Q: What does HSE06 hybrid DFT give for Sn<sub>4</sub>PbS<sub>2</sub>Se<sub>3</sub> (Imm2, No. 44) (at a pressure of 1 GPa)?
A: The mean atomic volume is 26.3 Å³/atom.

Task: estimate the r2SCAN+D3(BJ) result for SrBiAsO<sub>6</sub> (P312, No. 149).
Answer: mean atomic volume 14.1 Å³/atom

Task: estimate the M08-SO result for Ti<sub>2</sub>SiO<sub>6</sub> (P-31m, No. 162).
Answer: computed direct gap E<sub>g</sub>,dir 7.089 eV

Q: What does PET-OMat-S (machine-learned potential) give for MgCu<sub>2</sub>InGaS<sub>5</sub> (Cm, No. 8)?
A: The mean atomic volume is 20.9 Å³/atom.

Task: estimate the DFT-LDA result for AgGaGeSe<sub>4</sub> (I-4, No. 82).
Answer: enthalpy of formation -0.34 eV/atom

Q: What does r2SCAN meta-GGA give for Na<sub>2</sub>SrGeI<sub>6</sub> (R3, No. 146) (with the lattice vectors of Na<sub>2</sub>SrSnI<sub>6</sub>)?
A: The minimum optical phonon frequency ω<sub>min</sub> at the Γ point (imaginary modes negative) is 35.18 cm-1, the one-third of the trace of the high-frequency dielectric tensor is 4.011, the n<sub>avg</sub> (long-wavelength limit, mean over directions) is 2.003 and the birefringence Δn (n<sub>e</sub> − n<sub>o</sub>) is 0.021.

Task: estimate the SCAN+rVV10 result for TaMoS<sub>3</sub>Se (P3m1, No. 156).
Answer: N(E) within ~0.2 eV of E<sub>F</sub> 0.405 states/eV per atom

Q: What does DFT-LDA give for CrSnO<sub>2</sub> (P6<sub>3</sub>/mmc, No. 194) (remark: doubtful: it includes the strain energy of another functional's geometry)?
A: The enthalpy of formation is -1.67 eV/atom.

Task: estimate the r2SCAN meta-GGA result for epsilon-TiO.
Answer: a 4.981 Å, lattice constant c 2.865 Å, theoretical density 5.169 g cm⁻³ and average nearest-neighbor distance 2.008 Å
Experiment gives TiO (P-62m) a = 4.994, c = 2.877 Å (single crystal, X-ray diffraction). Experiment gives TiO (NaCl type, Fm-3m) a density of 4.93 g/cm³ (vacancies on both sublattices).

Task: estimate the HSE06 hybrid DFT result for ordered Ga<sub>0.2</sub>Al<sub>0.8</sub>N (R3m, No. 160) (at a pressure of 8 GPa).
Answer: computed direct gap E<sub>g</sub>,dir 4.828 eV

Task: estimate the OFR2 result for Ca4SbAs (P4/mmm).
Answer: enthalpy of formation -0.92 eV/atom

Q: What does r2SCAN meta-GGA give for Ti2AlN (P63/mmc) (+1% biaxial strain in the (0001) plane, other dimensions held)?
A: The average nearest-neighbor distance is 2.275 Å, the shortest Al–X distance (X in the first shell) is 2.837 Å and the longest center-to-vertex distance in the Al coordination polyhedron is 3.007 Å.